First-principles data

According to a hybrid's calculation of manganese's light (HSE06 ΔSCF on r2SCAN+U's structure, scaled to measurement), K2MgO2 (Ibam) has a Mn²⁺ emission energy of 1.94 eV.

According to a hybrid's calculation of manganese's light (HSE06 ΔSCF on r2SCAN+U's structure, scaled to measurement), BaZnBr$_{4}$ (P2$_{1}$2$_{1}$2$_{1}$) has a Mn²⁺ emission energy of 2.26 eV.

According to a hybrid's calculation of manganese's light (HSE06 ΔSCF on r2SCAN+U's structure, scaled to measurement), Cs$_{3}$MgCl$_{5}$ (I4/mcm) has a Mn²⁺ emission energy of 2.25 eV.

At the a hybrid's calculation of manganese's light (HSE06 ΔSCF on r2SCAN+U's structure, scaled to measurement) level, Mg$_{2}$ZnCl$_{6}$ (Cm) shows a Mn²⁺ emission energy of 1.86 eV.

At the a hybrid's calculation of manganese's light (HSE06 ΔSCF on r2SCAN+U's structure, scaled to measurement) level, dolomite-type CaSn(BO$_{3}$)$_{2}$ shows a Mn²⁺ emission energy of 2.36 eV.

At the a hybrid's calculation of manganese's light (HSE06 ΔSCF on r2SCAN+U's structure, scaled to measurement) level, SrCdGeS4 (Ama2) shows a Mn²⁺ emission energy of 1.84 eV.

According to a hybrid's calculation of manganese's light (HSE06 ΔSCF on r2SCAN+U's structure, scaled to measurement), BaZnF$_{4}$ (I4$_{1}$/a) has a Mn²⁺ emission energy of 2.08 eV.

According to a hybrid's calculation of manganese's light (HSE06 ΔSCF on r2SCAN+U's structure, scaled to measurement), Zn(OH)$_{2}$ (P-3m1) has a Mn²⁺ emission energy of 1.57 eV.

At the a hybrid's calculation of manganese's light (HSE06 ΔSCF on r2SCAN+U's structure, scaled to measurement) level, CaZnP$_{2}$O$_{7}$ (P2$_{1}$) shows a Mn²⁺ emission energy of 1.98 eV.

According to a hybrid's calculation of manganese's light (HSE06 ΔSCF on r2SCAN+U's structure, scaled to measurement), BaZnCl$_{4}$ (Pnna) has a Mn²⁺ emission energy of 2.23 eV.

According to a hybrid's calculation of manganese's light (HSE06 ΔSCF on r2SCAN+U's structure, scaled to measurement), MgS (P6$_{3}$/mmc) has a Mn²⁺ emission energy of 1.81 eV.

According to a hybrid's calculation of manganese's light (HSE06 ΔSCF on r2SCAN+U's structure, scaled to measurement), Li2CaMgF6 (Iba2) has a Mn²⁺ emission energy of 2.32 eV.

At the a hybrid's calculation of manganese's light (HSE06 ΔSCF on r2SCAN+U's structure, scaled to measurement) level, melilite-type Ba$_{2}$ZnGe$_{2}$OS$_{6}$ shows a Mn²⁺ emission energy of 1.96 eV.

According to a hybrid's calculation of manganese's light (HSE06 ΔSCF on r2SCAN+U's structure, scaled to measurement), fluoroperovskite CsCaF$_{3}$ has a Mn²⁺ emission energy of 2.31 eV.

According to a hybrid's calculation of manganese's light (HSE06 ΔSCF on r2SCAN+U's structure, scaled to measurement), CaZnOS (P6$_{3}$mc) has a Mn²⁺ emission energy of 1.93 eV.